Calculated properties

PBEsol run on BaSr₂Ti₃O₉ (#164), (112̄0) plane strained biaxially by +2% finished: volume = 12.4 Å³ per atom
EAM (force field) run on cubic Laves phase MgCu₂, (111) plane strained biaxially by -2.25% finished: volume = 14.9 Å³ per atom [measured: unstrained MgCu2 (Fd-3m): volume 14.42 Å³/atom (diffraction)]
PBEsol run on TiVSi₄ (#22), under 6 GPa pressure finished: volume = 12.6 Å³ per atom
PBE run on YSc2In2N5 (Immm), -1% biaxial strain in the (100) plane finished: mean electron mass = 0.60 electron masses
HSE06@PBE run on LiCaP (#189) finished: calculated band gap = 2.35 eV
SevenNet-l3i5 (machine-learned potential) run on PbFe₂ZrO₆ (#146) finished: shear modulus (Hill average) = 49.24 GPa, Young's modulus (Hill average) = 130.2 GPa, elastic constant C11 = 230.6 GPa, elastic constant C12 = 117.1 GPa, elastic constant C13 = 69.46 GPa, elastic constant C33 = 159.8 GPa
LAK run on NiCu (#51) (remark: doubtful: it includes the strain energy of another functional's geometry) finished: energy relative to the P-6m2 order = 23.45 meV/atom
GW (G0W0 from PBE) run on ScGa₂AlN₄ (#111) finished: calculated band gap = 3.67 eV
r²SCAN+rVV10 run on PbCdSe₂ (#156) (remark: doubtful: it includes the strain energy of another functional's geometry) finished: energy of formation = -0.52 eV per atom
PBEsol run on SnGe7 (P3m1) finished: shear modulus (Hill average) = 38.94 GPa, Young's modulus (Hill average) = 96.69 GPa, elastic constant C11 = 116.2 GPa, elastic constant C12 = 39.55 GPa, elastic constant C13 = 28.15 GPa, elastic constant C33 = 137.3 GPa
PBEsol run on W₃Nb (#65) finished: density of states within about 0.2 eV of the Fermi level = 0.398 states/eV per atom, mean Fermi velocity = 7.457 10⁵ m/s, shear modulus (Hill average) = 130.2 GPa, Young's modulus (Hill average) = 339.3 GPa, Drude plasma energy (mean over directions) = 7.047 eV, resistivity times mean free path, ρλ (mean over directions) = 9.168 10⁻¹⁶ Ω m²
PBE run on WMn2Sn (Fm-3m) finished: volume = 14.1 Å³ per atom [measured: volume 15.75 Å³/atom (diffraction)]
PET-OMat-S (machine-learned potential) run on Nd₂Au₂GaBi (#187) finished: elastic constant C44 = 32.97 GPa
PBE run on CaPbSn2O6 (P4/mmm) finished: energy of formation = -1.71 eV per atom
PBEsol run on GaAlAsP (#8), +3% [100] uniaxial strain, lateral dimensions fixed (remark: doubtful) finished: mean electron mass = 0.13 electron masses
LDA run on BiSb (#160), +1.5% strain applied along the [0001] axis finished: energy relative to the unstrained cell = 0.751 meV/atom, uniaxial stress, positive in tension = 0.570 GPa